First-principles data

crystal	symmetry	method	remark	volume [Å³/atom]	observed
W₂PtAl₃	R-3m	vdW-DF3-opt2	-	14.7	-
CoNiPt2Se8	P1	rVV10	-	20.3	-
PuSbTe	P4/nmm	PET-OMat-S (machine-learned potential)	-	28.4	-
SrCa5Se6	P-62m	hybrid DFT (HSE06)	-	27.3	-
Os₄SiGe₃	R3	SevenNet-0 (machine-learned potential)	-	14.5	-
Y2Co3Rh	R-3m	DFT (r2SCAN)	not the ground state; doubtful	16.2	-
Au₄Si	C222₁	DFT (r2SCAN)	-	18.3	-
Hf₅Fe₄Zn	P4/mmm	DFT (PBEsol)	-	15.4	-
Na₂ZnSnS₄	I-42m	DFT (LDA)	-	23.5	-
Bi₄O₇	P-1	DFT (PBEsol)	-	15.4	volume 15.47 Å³/atom (diffraction)
K₂MnI₅	I4mm	SevenNet-l3i5 (machine-learned potential)	-	45.2	-
Ag₂Al₃	C2/m	DFT (r2SCAN)	-	16.3	-